AlCsSeS (Ama2) by PBEsol => volume 35.0 A^3/atom
Zn3AgMg2 (R-3m) by PET-OMat-S (machine-learned potential) => volume 17.3 A^3/atom
BiPb2K4Sb3 (Cm) by PBEsol => volume 41.1 A^3/atom
SnNiNb (F-43m) by r2SCAN => volume 17.8 A^3/atom
In5PAs3Sb (R3m) by PET-OMat-S (machine-learned potential) => volume 30.3 A^3/atom
PtW5 (Cmmm) by PBEsol => volume 15.6 A^3/atom
CuPdTiY (F-43m) by HSE06 => volume 18.9 A^3/atom
D019 Ir3W (P63/mmc) by r2SCAN => volume 14.4 A^3/atom; vs measured: volume 14.35 Å³/atom (diffraction)